compound, symmetry, theory, result, measured
cubic CoMoGe, "F4̄3m, #216", r2SCAN meta-GGA, mean atomic volume 14.6 Å³/atom, -
rhombohedral CrScO₃, "R3̄, #148", HSE06 hybrid DFT, maximum local magnetic moment 2.46 μB; saturation magnetic polarisation Js 0.00 T; energy by which FM order is favored over the best competing order -15 meV per magnetic atom, "CrScO3 (Pnma): ordered moment 2.7 μB (for Cr, 1.5 K, neutron powder diffraction)"
Ba2Pt, Pnma, r2SCAN+rVV10, heat of formation -0.60 eV per atom, -
triclinic Ta₄CuLu₁₁O₂₈, "P1, #1", r2SCANh, volumetric mass density 9.56 g/cm^3, -